DFT results

According to PET-OMat-S (machine-learned potential), rhombohedral C5 Si4 Ta1 [R3m, No. 160] has an E_form of -0.11 eV per atom.
According to MACE-MPA-0 (machine-learned potential), orthorhombic Co1 Fe2 Ni9 [Cmmm, No. 65] has a G_VRH of 105.0 GPa, an E_VRH of 270.7 GPa, a ν_VRH of 0.289, a polycrystalline P-wave velocity of 6.375 km s⁻¹, a v_t (polycrystal) of 3.471 km s⁻¹ and a Debye characteristic temperature from elastic data of 516.8 K.
At the vdW-DF2 level, monoclinic Mo1 S1 Se1 [Cm, No. 8] (+1.5% (100) biaxial strain, out-of-plane dimension fixed) shows an orientationally averaged effective hole mass (harmonic average) of 0.792 m0.
According to DFT-PBEsol, trigonal As1 Ga1 In1 N1 [P3m1, No. 156] (+2.4% uniaxial deformation along [0001], cell otherwise fixed) has a DOS within ~0.2 eV of E_F of 0.121 states/eV per atom, a strain energy of 5.668 meV atom⁻¹ and a uniaxial stress (+ tensile, − compressive) of 4.075 GPa.
According to PBEsol+D3(BJ), orthorhombic As1 Ga1 In1 Sb1 [Pmm2, No. 25] (remark: without LO-TO splitting) has a maximum zone-center phonon frequency (no LO-TO splitting) of 235 1/cm.
In the lab, O5 Ta2 (Amm2) shows a band gap of 4.0 eV (powder, diffuse reflectance). At the DFT (LDA) level, orthorhombic O5 Ta2 [Cmmm, No. 65] (initialized in the P2/m phase) shows a calculated E_g (direct) of 2.675 eV.
At the RPBE+U level, cubic Eu1 Te1 [Fm-3m, No. 225] shows a net spin moment of 3.50 μB per atom.
At the MACE-MPA-0 (machine-learned potential) level, In4Si3O12 [I-43d] shows an atomic volume of 13.0 Å³/atom.
In experiments on unstrained Fe0.25Ni0.75 (Pm-3m), the saturation moment per atom is 1.22 μB (single crystal, 300 K, atomically ordered, volume magnetization). According to r²SCAN+rVV10, L12 Ni3Fe (uniaxially strained by +1% along [001]) has a net spin moment of 1.30 μB per atom.
At the DFT-PBEsol level, trigonal Al1 Ga3 H4 Si4 Sr4 [P3m1, No. 156] shows an atomic volume of 18.1 Å³/atom.
When Si3N4 (amorphous) is measured, the electron mass is 0.5 m_e (film, approximate value). According to PBE+D3(BJ), beta-Si3N4 (under biaxial strain of +0.5% in the (10-10) plane) has an average electron effective mass of 0.50 m0.
According to DFT-PBEsol, tetragonal Fe1 O3 P1 [P4mm, No. 99] (at 5 gigapascals) has a net spin moment of 0.95 μB per atom.
In experiments on unstrained F2 H1 K1 (I4/mcm), the refractive index is 1.327 (at 589 nm, least principal value). At the DFT (LDA) level, tetragonal F2 H1 K1 [I4/mcm, No. 140] (+2.4% (110) biaxial strain, out-of-plane dimension fixed) shows a lowest zone-center optical phonon frequency (negative if imaginary) of 107.0 1/cm, an average high-frequency dielectric constant of 1.990 and an isotropically averaged refractive index n(λ → ∞) of 1.411.
At the DFT-PBEsol level, monoclinic Al4 Ga1 In1 N6 [Cm, No. 8] (uniaxially strained by -1.5% along [100]) shows a strain energy of 2.190 meV atom⁻¹ and a uniaxial stress (+ tensile, − compressive) of -3.999 GPa.
At the DFT-PBEsol level, a 2D form of H2 O2 Zn1 (+2% in-plane biaxial strain) shows a valence band maximum below the vacuum level of 3.93 eV.
At the DFT-PBEsol level, tetragonal Ba1 Eu1 O6 Ti2 [P4/mmm, No. 123] shows a maximum local spin moment of 6.451 μ_B.